First-principles data

Crystal & Symmetry & System & Functional & Computed direct gap E$_g$,dir [eV] & expt. \\
\hline
CsIO$_3$ & Pmn2$_1$ & (100) facet, 13.1 Å slab & HSE12s & 4.887 & bulk CsIO3 (R3m): band gap = 4.2 eV (powder) \\
Cs$_2$ZrCl$_6$ & Fm$\bar{3}$m & (111) facet, 12.0 Å slab & HSEsol & 5.107 & Cs2ZrCl6 (Fm-3m): optical gap = 4.77 eV (nanostructure, UV-visible absorption onset) \\